Simulation summary

Within PBEsol, harmonic, defect chalcopyrite CdIn₂Te₄ is found to have a lowest zone-centre optic phonon wavenumber calculated with PBEsol (negative when imaginary) of 45 cm^-1, a PBEsol maximum zone-center phonon frequency without the nonanalytic term of 174 cm^-1, a lowest cell-doubling zone-boundary phonon frequency from PBEsol (imaginary frequencies given as negative) of 25 cm^-1, a most negative imaginary-mode wavenumber calculated with the PBEsol functional (0 if none) of 0 cm^-1, an ω_max (PBEsol phonons) of 180 cm^-1 and a PBEsol mean phonon frequency ⟨ω⟩ of 102 cm^-1. When CdIn2Te4 (I-42m) is measured, the highest zone-centre phonon is 169 cm⁻¹ (infrared reflectivity). orthorhombic AgRb₃Sn₄ [Pmmn] was studied in DFT-HSE06, where its computed minimum direct band gap equals 1.16 eV.